crystal  symmetry  system  functional  remark  result  measured
VHfCN  I-4m2  -  GGA-PBEsol  -  DOS within ~0.2 eV of E_F 0.437 states/eV per atom  -
In2Ni3S2 shandite  -  uniaxial strain ∥ [0001]: +3%, transverse dimensions constant  GGA-PBEsol  -  calculated energy band gap 0.00 eV  -
ZnS  P3m1, trigonal  [1-100]–[11-20] shear strain: +4.5%  PET-MAD-S 1.6+D3(BJ) (machine-learned potential)  -  elastic strain energy 4.064 meV/atom; shear stress σ_s 1.552 GPa  -
alpha-cristobalite GaPO4  -  [010] axis strained uniaxially by +1.6%  GGA-PBE  -  calculated lowest direct bandgap 4.584 eV  unstrained GaPO4 (P3121): band gap = 7.1 eV
Ge2ZrTiO6  Pmm2, orthorhombic  under 6 GPa pressure  GGA-PBEsol  -  lattice parameter a 3.809 angstrom; b-axis length 7.567 angstrom; unit cell dimension c 4.262 angstrom; crystal density 5.141 g/cm3; average nearest-neighbor distance ⟨d_NN⟩ 1.934 angstrom; shortest Ti nearest-neighbour distance 1.717 angstrom  -
In2PbP2  Cmcm  -1.6% uniaxial strain along [100]  GGA-PBEsol  doubtful: the k-mesh, or the interpolation on it, may be too coarse  DOS within ~0.2 eV of E_F 0.281 states/eV per atom  -
Ge2Mg2SeTe3  P4/mmm, tetragonal  -  GGA-PBE  -  calculated energy band gap 0.00 eV  -
body-centered tetragonal In  -  under 1 GPa pressure  GGA-PBE  -  mean atomic volume 26.8 A^3/atom  In (I4/mmm) at ambient pressure: volume = 25.49 Å³/atom (diffraction)
GaAlPSb  R3m  +3% biaxial strain in the (10-10) plane  GGA-PBEsol  -  mean atomic volume 25.3 A^3/atom  -
Ni2GeO4  Fd-3m  +0.75% biaxial strain in the (001) plane  GGA-PBEsol  -  hole conductivity effective mass (directional harmonic mean) 1.631 m0; largest single-site spin moment (m_max) 1.539 μ_B; elastic strain energy 0.960 meV/atom; average in-plane stress (tensile positive) 2.174 GPa  unstrained Ni2GeO4 (cubic, Fd-3m): ordered moment = 2.2 μB (for Ni, 4.2 K)
ZnMgAsI  P3m1, trigonal  -  GGA-PBEsol  -  calculated lowest direct bandgap 0.468 eV  -
MgCdSn2P4  I-4  +1% biaxial strain in the (001) plane  GGA-PBEsol  -  mean atomic volume 25.1 A^3/atom  -
CrN  I4/mmm, tetragonal  +1% (001) biaxial strain  SCAN  doubtful  DOS within ~0.4 eV of E_F 0.061 states/eV per atom  -
AuCs3Te  P6_3/mmc, hexagonal  under 4 GPa pressure  r2SCAN+D3(BJ)  -  calculated energy band gap 0.72 eV  -
PbSnCdCl6  P312, trigonal  -  r²SCAN  -  ΔH_f -1.23 eV/atom  -
B2 AuLu  Pm-3m, cubic  +3% (001) biaxial strain, out-of-plane dimension fixed  r²SCAN  -  average nearest-neighbor distance ⟨d_NN⟩ 3.100 angstrom; shortest Lu nearest-neighbour distance 3.100 angstrom; largest Lu–ligand distance in the first coordination shell 3.100 angstrom  -